First-principles data

Task: estimate the DFT (r2SCAN) result for CsCl-type FeRh.
Answer: elastic stiffness constant C12 175.7 GPa, elastic stiffness constant C44 107.4 GPa, largest on-site spin moment 3.382 μB, Poisson's ratio νH in the Hill approximation 0.324, longitudinal acoustic velocity (polycrystalline average) 5.827 km s⁻¹ and transverse acoustic velocity vT in polycrystalline form 2.973 km s⁻¹
Experimentally, it has an ordered moment of 3 μB (CsCl structure, for Fe, neutron scattering).

Task: estimate the DFT (PBE) result for Co1 Na1 O2 (No. 59) (+1% uniaxial deformation along [001]).
Answer: a-axis length 2.841 Å, b lattice parameter 4.800 Å, c 6.293 Å, volumetric mass density 4.408 g cm⁻³, mean nearest-neighbor separation 2.001 Å and shortest bond length from Co to its first coordination sphere 1.885 Å

Q: What does PBE+D3(BJ) give for PbSnP2 (R3m)?
A: The hole effective mass (harmonic mean over directions) is 0.412 m0.

Task: estimate the DFT (PBE) result for Li2 Pb1 Sn1 (No. 123) (remark: doubtful: the k-mesh, or the interpolation on it, may be too coarse).
Answer: density of states within about 0.2 eV of the Fermi energy 0.401 states/eV per atom and mean magnitude of the group velocity on the Fermi surface 9.926 10⁵ m/s

Q: What does DFT (r2SCAN) give for M'-LuTaO4 (+1.5% strain along the [010] axis, no transverse cell relaxation)?
A: The hole effective mass (harmonic mean over directions) is 1.855 m0, the strain energy Es is 0.838 meV per atom and the uniaxial normal stress (compression negative) is 1.853 GPa.

Q: What does PBE+D3(BJ) give for rhombohedral BiAlO3 (No. 161)?
A: The lowest Γ-point phonon frequency excluding acoustic modes (imaginary reported as negative) is 83.85 cm-1, the direction-averaged optical dielectric constant is 6.175, the n_avg (long-wavelength limit, mean over directions) is 2.485 and the birefringence Δn (ne − no) is -0.054.

Task: estimate the DFT (PBEsol) result for Co3 O6 Pd2 Pt1 (No. 12) ((010) plane strained biaxially by -0.75%).
Answer: density of states within about 0.4 eV of the Fermi energy 0.268 states/eV per atom, strain energy Es 1.758 meV per atom and average in-plane stress (tensile positive) -3.760 GPa

Q: What does vdW-DF-C09 give for Cs1 H2 Rb1 (No. 123)?
A: The θD from the mean sound velocity is 202.7 K.

Task: estimate the DFT (PBEsol) result for Al1 As2 In3 P2 (No. 25) (ordered, space group Pmm2).
Answer: atomic volume 25 Å^3/atom

Task: estimate the DFT (PBEsol) result for CaCu5-type LaCo5 (No. 191) ((0001) plane strained biaxially by -1%).
Answer: magnetization M 1.1 μB/atom
Experiment gives unstrained LaCo5 (CaCu5 type, P6/mmm) a saturation moment per atom of 1.18 μB (4.2 K).

Q: What does PET-OMat-S (machine-learned potential) give for As1 Mn2 Na2 Sb1 (No. 99) (+1.2% uniaxial deformation along [110]) (remark: doubtful: it relaxed to a cell whose proportions differ from the given one's by over 8%)?
A: The strain energy Es is 0.223 meV per atom and the uniaxial normal stress (compression negative) is 0.381 GPa.

Q: What does MACE-MPA-0 (machine-learned potential) give for Al3 O6 Y1 (No. 12) ((001) plane strained biaxially by -1.5%)?
A: The strain energy Es is 5.529 meV per atom and the average in-plane stress (tensile positive) is -5.137 GPa.

Task: estimate the DFT (PBE) result for K1 Nb1 O2 S1 (No. 99) ((001) plane strained biaxially by +1.5%).
Answer: atomic volume 19 Å^3/atom

Task: estimate the DFT (PBEsol) result for a sheet of Ta2NiTe5.
Answer: vacuum work function 4.6 eV

Q: What does WC give for Ge2 S1 Sb2 Te4 (No. 8)?
A: The calculated band gap Eg is 0.0 eV.

Task: estimate the DFT-LDA result for CdI2-type MgBr2 (P-3m1) (+1% biaxial strain in the (0001) plane) (remark: without LO-TO splitting).
Answer: highest Γ-point phonon frequency 303 cm-1